With PBE, we obtain for CoPd2Si6 [P-3m1] a volume of 15.1 Å³ per atom. With PBEsol, we obtain for rhombohedral ordered SnS1.75Se0.25 [R3m] (+2.4% uniaxial strain along [11-20]) a volume of 23.8 Å³ per atom. With PBEsol, we obtain for hexagonal Zn2SbI [P-6m2] (at 0.5 GPa) a volume of 24.2 Å³ per atom. Calculations on Cs2AgAuI3Cl3 [Fmm2] with PET-OMat-S+D3(BJ) (machine-learned potential) yield a volume of 35.7 Å³ per atom. Calculations on trigonal HfSi4C3Ge2 [P3m1] with PBEsol yield a volume of 13.7 Å³ per atom. With PET-OMAD-S (machine-learned potential), we obtain for beta′-AgZn [Pm-3m] a volume of 15.1 Å³ per atom. Experiment gives AgZn (Pm-3m) a volume of 15.72 Å³/atom (diffraction). Calculations on β-pyrochlore RbOs2O6 with PBEsol yield a volume of 14.5 Å³ per atom. As measured, it has a volume of 14.37 Å³/atom (300 K, diffraction). Calculations on trigonal Si3Ge2Sn [P3m1] (+0.5% biaxial strain in the (0001) plane) with WC yield a volume of 23.3 Å³ per atom. Calculations on hexagonal ordered W0.5Mo0.5S2 [P-6m2] with rev-vdW-DF2 yield a volume of 17.9 Å³ per atom. Calculations on B2 ruthenium aluminide with r2SCAN yield a volume of 13.3 Å³ per atom. When RuAl (Pm-3m) is measured, the volume is 13.39 Å³/atom (diffraction). With PBE, we obtain for BiAlO3 [C2/m] a volume of 13.0 Å³ per atom. With r2SCAN, we obtain for BaSnN3 [Pm-3m] (at 1.5 GPa) a volume of 15.3 Å³ per atom.